Al4 As5 Ga1 [Imm2] by PET-OMat-S (machine-learned potential) -> cell volume per atom 23.6 Å³/atom
Ge1 Mg1 O6 Si1 Zn1 [R3] by GGA-PBE -> cell volume per atom 9.7 Å³/atom
Ir1 Ru2 [Immm] by r²SCAN -> cell volume per atom 13.7 Å³/atom
N2 Ti1 Zr1 [P4/mmm] by GGA-PBEsol -> cell volume per atom 10.8 Å³/atom
2H graphite (carbon) by rev-vdW-DF2 -> cell volume per atom 8.7 Å³/atom; vs observed: volume 8.82 Å³/atom (diffraction)
indium monoselenide [R3m] by PBE+D3(BJ) -> cell volume per atom 29.0 Å³/atom
zinc tantalate [C2] by GGA-PBEsol -> cell volume per atom 12.4 Å³/atom; vs observed: ZnTa2O6 (Pbcn): volume 11.32 Å³/atom (diffraction)
RhCo2 [P-3m1] by PET-OMat-S (machine-learned potential) -> cell volume per atom 12.2 Å³/atom
Hf2 N5 Nb1 Ti2 [Imm2] by SevenNet-0 (machine-learned potential) -> cell volume per atom 10.8 Å³/atom
Al1 Ga2 Li3 O6 [C2/m] by rSCAN -> cell volume per atom 8.0 Å³/atom
Al1 Ni1 [R3̄m] by SevenNet-0 (machine-learned potential) -> cell volume per atom 12.0 Å³/atom; vs observed: Al1 Ni1 (Pm-3m): volume 11.96 Å³/atom (diffraction)
Hf1 O8 Ti2 Zr1 [Cm] by MACE-MPA-0+D3(BJ) (machine-learned potential) -> cell volume per atom 13.0 Å³/atom
zinc-blende InP [F-43m] by PET-OMAD-S (machine-learned potential) -> cell volume per atom 25.4 Å³/atom; vs observed: volume 25.41 Å³/atom (diffraction)
SbAsO4 [P21/m] by SevenNet-0+D3(BJ) (machine-learned potential) -> cell volume per atom 14.9 Å³/atom; vs observed: volume 14.65 Å³/atom (diffraction)
Mg3 O4 Zn1 [C2/m] by GGA-PBE -> cell volume per atom 9.7 Å³/atom
Bi2InSbTe6 [Cm] by DFT-LDA -> cell volume per atom 31.8 Å³/atom
Cr1 Li2 O3 [C2/c] by GGA-PBE -> cell volume per atom 10.2 Å³/atom
ScTaO4 [C2/m] by MACE-MPA-0 (machine-learned potential) -> cell volume per atom 14.0 Å³/atom
Hg2PbSnS4 [Cmmm] by r²SCAN -> cell volume per atom 23.0 Å³/atom
Ge1 Ni1 Pd1 Si1 [Pmn2₁] by GGA-PBEsol -> cell volume per atom 13.9 Å³/atom
NiO [Fm-3m] by GGA-PBEsol (remark: not the ground state) -> cell volume per atom 8.7 Å³/atom; vs observed: volume 9.11 Å³/atom (diffraction)
Cd2 Hg1 Se5 Zn2 [Cm] by PET-OMAD-S (machine-learned potential) -> cell volume per atom 25.8 Å³/atom
Mg3 N8 Si4 Zn1 [P1] by PET-MAD-S 1.6 (machine-learned potential) -> cell volume per atom 10.5 Å³/atom
BiSb3Te6 [Pm] by PBE+D3(BJ) -> cell volume per atom 32.1 Å³/atom